At the HSE06@PBE level, a two-dimensional (2D) nanosheet of InBiSTe2 (remark: doubtful) shows an ionization potential of 6.32 eV.

According to PBE, trigonal Al2NP (P3m1, #156) has an elastic stiffness coefficient c44 of 51.89 GPa.

At the rev-vdW-DF2 level, tetragonal W4PI (P4mm, #99) (remark: doubtful) shows a DOS near EF (about ±0.2 eV) of 0.604 states/eV per atom.

According to PBE, orthorhombic ordered WGe0.5Si1.5 (Amm2, #38) ((100) in-plane biaxial strain of -1.5%) has a DOS near EF (about ±0.2 eV) of 0.109 states/eV per atom, a strain energy Es of 10.77 meV per atom and a mean in-plane stress (negative in compression) of -8.620 GPa.

According to BLYP, Ni2Ge (P63/mmc) (+2% biaxial strain in the (0001) plane) has a DOS near EF (about ±0.2 eV) of 0.689 states/eV per atom, a strain energy Es of 8.631 meV per atom and a mean in-plane stress (negative in compression) of 5.357 GPa.

As measured, unstrained ZrN (Fm-3m) has a density of 7.1 g/cm³. At the r²SCAN level, cubic ZrN ((001) in-plane biaxial strain of -1.2%) shows a crystal density of 7.377 g/cm³, a ⟨dNN⟩ of 2.266 Å, a smallest first-neighbour distance of nitrogen of 2.266 Å, a longest N bond length in the first coordination shell of 2.306 Å and an εzz (z normal to the (001) plane) of 0.532 %.

At the MACE-MPA-0 (machine-learned potential) level, trigonal Pt2HgTe3 (P-3m1, #164) ((0001) in-plane biaxial strain of -2%) shows a strain energy Es of 6.200 meV per atom and a mean in-plane stress (negative in compression) of -1.837 GPa.

At the PBE level, rhombohedral Ti3Ta2Nb2N7 (R3m, #160) (at p = 6 GPa) shows a DOS near EF (about ±0.4 eV) of 0.424 states/eV per atom.

At the PBEsol level, monoclinic ordered Si0.5Ge0.5 (Cm, #8) (uniaxial [010] strain of +1.2%) shows an average electron effective mass of 0.27 m_0.

According to HSE06@PBE, orthorhombic Ga5AlAs6 (C222, #21) ((001) in-plane biaxial strain of +2%) has a calculated band-gap energy of 0.71 eV.

Experiment gives YAlO3 (P63/mmc) a volume of 12.34 Å³/atom (diffraction). According to PET-MAD-S 1.6 (machine-learned potential), hexagonal YAlO3 (P6_3/mmc, #194) has a V/N of 11.8 A^3/atom.

According to PBE, orthorhombic ordered W0.5Mo0.5N (Imm2, #44) (uniaxial [010] strain of +2.4%) has an a of 2.854 Å, a unit cell dimension b of 5.896 Å, a cell length c of 14.84 Å, a crystal density of 12.28 g/cm³, a ⟨dNN⟩ of 2.191 Å and a smallest first-neighbour distance of nitrogen of 2.174 Å.